- ZrPt3Si2 (P6/mmm), on the lattice of ZrCo3Si2: HSE06 computed band gap E_g 0.00 eV
- KNbO3 (R-3): r2SCAN+D3(BJ) E_form -2.76 eV atom⁻¹; vs measured: KNbO3 (orthorhombic perovskite, Amm2): formation enthalpy = -1336 kJ/mol (powder, 298 K, oxide melt solution calorimetry with thermochemical cycle)